Calculated properties

* Sc$_2$GaAlO$_6$ (space group R3): PBE mean electron effective mass 0.75 m_e
* lithium bismuthate (space group R$\bar{3}$c): r2SCAN mean electron effective mass 0.56 m_e
* spinel cadmium aluminum oxide (space group Fd$\bar{3}$m): PBEsol mean electron effective mass 0.30 m_e
* PbSi$_2$N$_4$ (space group I$\bar{4}$2d): PBE mean electron effective mass 0.26 m_e
* Li$_5$PS$_4$Cl$_2$ (space group Amm2), +0.5% (001) biaxial strain: GLLB-SC mean electron effective mass 1.23 m_e
* β-trisilicon tetranitride, +1.6% [0001] uniaxial strain, lateral dimensions fixed: PBE mean electron effective mass 0.50 m_e; vs expt.: Si3N4 (amorphous): electron mass 0.5 m_e (film, approximate value)
* cubic perovskite strontium titanium oxide: RPBE mean electron effective mass 0.58 m_e; vs expt.: electron mass 1.5 mₑ (a cyclotron mass, at a low temperature, by quantum oscillations, on electron-doped single crystals)
* GaAl$_2$PAs$_2$ (space group P3m1), [0001] axis strained uniaxially by +1.5%: r2SCAN mean electron effective mass 0.34 m_e
* vacancy-ordered double perovskite rubidium hexachlorostannate(IV) (space group Fm$\bar{3}$m): PBEsol mean electron effective mass 0.48 m_e
* ordered Cd$_{0.625}$Zn$_{0.375}$Te (space group Cm): PBE mean electron effective mass 0.06 m_e
* CuBiF$_4$ (space group R$\bar{3}$m): TPSS mean electron effective mass 0.89 m_e
* ordered Zr$_{0.25}$Ti$_{0.75}$O$_2$ (space group C222), -2.4% (100) biaxial strain: PBEsol mean electron effective mass 0.61 m_e